Calculated properties

- GaCrS3 (C2/c): HSE06 hybrid DFT calculated energy band gap 1.96 eV
- tetragonal La2Pd4ZnAs3 (P-4m2): r2SCAN meta-GGA calculated energy band gap 0.00 eV
- orthorhombic Sr2Ge3 (Cmcm): r2SCAN meta-GGA calculated energy band gap 0.00 eV
- tetragonal ordered Mg0.5Cd0.5Te (I-42d): GW (G₀W₀@r²SCAN) calculated energy band gap 2.94 eV
- cubic Ra2MgNpO6 (Fm-3m): r2SCAN meta-GGA calculated energy band gap 2.32 eV
- tetragonal YIrBN (P4/nmm): r2SCAN meta-GGA calculated energy band gap 0.00 eV
- monoclinic Na4Pd(PO4)2 (C2/m): r2SCAN meta-GGA calculated energy band gap 2.49 eV
- triclinic TlAg2UCl8 (P-1): HSE06 hybrid DFT calculated energy band gap 1.59 eV
- Ag2Pu2O7 (C2/m): r²SCAN+U calculated energy band gap 1.05 eV
- hexagonal CaFeOS (P6_3mc): GW (G₀W₀@r²SCAN) calculated energy band gap 1.43 eV; vs experimental value: band gap = 1.43 eV (polar hexagonal layered, CaZnOS type, powder, diffuse reflectance UV-visible spectroscopy)
- orthorhombic Cu2Au2Ga (Cmc2_1): r2SCAN meta-GGA calculated energy band gap 0.00 eV
- AuInO2 (P63/mmc): HSE06 hybrid DFT calculated energy band gap 1.06 eV
- monoclinic MnTcCl6 (C2): HSE06 hybrid DFT calculated energy band gap 2.60 eV
- trigonal PbAl2Ti2O8 (P-3): HSE06 hybrid DFT calculated energy band gap 5.65 eV
- monoclinic Ga2Al2GeO8 (C2/m): HSE06 hybrid DFT calculated energy band gap 4.97 eV
- rhombohedral Li4PaPu3S8 (R-3m): HSE06 hybrid DFT calculated energy band gap 0.00 eV